Q: What does MACE-MPA-0 (machine-learned potential) give for Zr2Ga (space group I4/mcm) (remark: without LO-TO splitting)?
A: The highest phonon wavenumber at q = 0 (without LO–TO splitting) is 161 cm^-1.

Q: What does DFT (PBEsol) give for thortveitite-type Mg2As2O7 (uniaxially strained by +1.6% along [100])?
A: The a-axis length is 6.577 Å, the unit-cell edge length b is 8.571 Å, the lattice parameter c is 4.788 Å, the density is 3.919 g/cm³, the average nearest-neighbor distance is 1.766 Å and the minimum first-shell distance around Mg is 2.053 Å.
Experiment gives Mg2As2O7 (C2/m) a = 6.567, b = 8.524, c = 4.739 Å (X-ray diffraction, on the paper's own axes). Experiment gives unstrained Mg2As2O7 (thortveitite type, C2/m) a density of 4.004 g/cm³ (X-ray density).

Q: What does PBE+D3(BJ) give for CuAlAsCl (space group R3m)?
A: The heat of formation is -0.3 eV atom⁻¹.

Task: estimate the PET-MAD-S 1.6 (machine-learned potential) result for Ta5VC6 (space group P-3m1).
Answer: bulk modulus K 250 GPa

Q: What does DFT (PBE) give for HfMo3N4 (space group C2/m)?
A: The minimum first-shell distance around Mo is 2.155 Å and the first-shell Mo bond distance (max.) is 2.253 Å.

Q: What does AM05 give for AgAu3Se2 (space group R-3m)?
A: The density of states within about 0.2 eV of the Fermi energy is 0.468 states/eV per atom.

Task: estimate the DFT (PBE) result for Pb2Bi2O5 (space group P21/c) (remark: doubtful).
Answer: volume per atom 19 Å^3/atom

Task: estimate the r2SCAN meta-GGA result for Sr3Hf2TaO9 (space group P4/mmm).
Answer: density of states within about 0.4 eV of the Fermi energy 0.145 states/eV per atom

Task: estimate the PBE+D3(BJ) result for PtSTe (space group P3m1) (at 1.5 GPa).
Answer: volume per atom 20 Å^3/atom

Task: estimate the PBE+D3(BJ) result for TiHfS4 (space group P-3m1).
Answer: density 4.945 g/cm³, average nearest-neighbor distance 2.477 Å, a-axis length 3.491 Å, lattice parameter c 11.28 Å and average of the 6 shortest interatomic distances from the Hf site 2.514 Å

Q: What does r2SCAN meta-GGA give for alpha-Si3N4 (remark: doubtful: it includes the strain energy of another functional's geometry)?
A: The heat of formation is -1.3 eV atom⁻¹.
In the lab, Si3N4 (P31c) shows a formation enthalpy of -828.9 kJ/mol (α).

Task: estimate the DFT (PBE) result for Cr3Fe3Bi2 (space group P-6m2).
Answer: density of states within about 0.2 eV of the Fermi energy 0.942 states/eV per atom, spin polarization near EF -15.50 % and largest single-site spin moment (m_max) 2.396 μ_B

Q: What does SevenNet-0 (machine-learned potential) give for Ca3Ag3SbPAs (space group P-6) (under biaxial strain of +0.5% in the (0001) plane)?
A: The strain energy is 0.244 meV per atom and the average in-plane normal stress (+ tensile, − compressive) is 0.347 GPa.

Q: What does GFN1-xTB (tight binding) give for In5P4As (space group I-4m2) (+0.75% biaxial strain in the (001) plane)?
A: The volume per atom is 27 Å^3/atom.

Task: estimate the PBE+D3(BJ) result for S (space group P3121).
Answer: elastic stiffness coefficient c33 123.9 GPa, elastic stiffness coefficient c44 11.72 GPa and ν (Hill average) 0.259
As measured, S (amorphous, glassy) has a Poisson's ratio of 0.379 (273 K).

Q: What does AM05 give for Hf3WO8 (space group C222) (remark: doubtful: a missing or small moment may come from starting with too little spin, or none)?
A: The density of states within about 0.4 eV of the Fermi energy is 0.546 states/eV per atom.

Task: estimate the DFT (PBE) result for PdAuSn8 (space group C222) (remark: without LO-TO splitting).
Answer: highest phonon wavenumber at q = 0 (without LO–TO splitting) 147 cm^-1

Task: estimate the DFT (PBE) result for Mg2BVO6 (space group R3) (-4.5% uniaxial strain along [11-20]) (remark: doubtful).
Answer: directionally averaged hole effective mass (harmonic mean) 2.059 mₑ

Q: What does DFT-LDA give for GeSi7 (space group R3m) (under biaxial strain of -2% in the (0001) plane) (remark: doubtful: the gap is so narrow that the bands may be inverted)?
A: The effective mass of electrons is 0.27 mₑ.

Q: What does DFT (PBE) give for Al2PN (space group R3m)?
A: The volume per atom is 15 Å^3/atom.

Q: What does r2SCAN meta-GGA give for CrCo3 (space group R-3m) (remark: doubtful: it includes the strain energy of another functional's geometry)?
A: The heat of formation is 0.2 eV atom⁻¹.

Q: What does rigid-ion Morse (force field) give for low cristobalite (SiO2)?
A: The lowest optical-branch frequency at the BZ center (negative for an imaginary mode) is 100.2 cm^-1.

Task: estimate the DFT-LDA result for Na6Cr2O8BrCl (space group P4mm).
Answer: density 2.962 g/cm³, average nearest-neighbor distance 2.001 Å, a-axis length 7.243 Å, lattice parameter c 5.187 Å and average of the 6 shortest interatomic distances from the Na site 2.498 Å

Task: estimate the DFT (PBEsol) result for K6Si2O7 (space group P21/c) (uniaxially strained by +0.8% along [010]).
Answer: strain energy 0.215 meV per atom and uniaxial stress (+ tensile, − compressive) 0.490 GPa

Task: estimate the mBJ result for Zn3InGaO6 (space group R3m).
Answer: calculated E_gap 2.7 eV
As measured, Zn3InGaO6 (amorphous) has an optical gap of 2.95 eV (298 K, nominal target composition, film Zn content differs, Tauc plot).

Q: What does MACE-MPA-0 (machine-learned potential) give for Y2TaSbO8 (space group Cm)?
A: The lowest optical-branch frequency at the BZ center (negative for an imaginary mode) is 84.10 cm^-1.

Q: What does BLYP give for cubic V3Si?
A: The calculated E_gap is 0.0 eV.
In the lab, V3Si (Pm-3n) shows a band gap of 0 eV (a metal, no gap).

Q: What does rigid-ion Morse (force field) give for tetragonal BaTiO3 (space group P4mm) (uniaxially strained by +0.8% along [001]) (remark: doubtful)?
A: The strain energy is 0.340 meV per atom and the uniaxial stress (+ tensile, − compressive) is 1.026 GPa.

Task: estimate the MACE-MPA-0 (machine-learned potential) result for TiIrO4 (space group Cmmm) (remark: without LO-TO splitting).
Answer: highest phonon wavenumber at q = 0 (without LO–TO splitting) 664 cm^-1

Q: What does MACE-MPA-0 (machine-learned potential) give for ZrSnC2 (space group P-4m2)?
A: The elastic stiffness coefficient c44 is 30.57 GPa, the ν (Hill average) is 0.391, the longitudinal sound velocity vl (polycrystalline) is 4.709 km/s, the isotropic aggregate VS is 1.992 km/s and the θD from the mean sound velocity is 264.8 K.

Q: What does r2SCAN meta-GGA give for GaNi3 (space group Pm-3m)?
A: The volume per atom is 11 Å^3/atom.

Task: estimate the revPBE+D3 result for Ga2TeSe (space group R3m).
Answer: volume per atom 29 Å^3/atom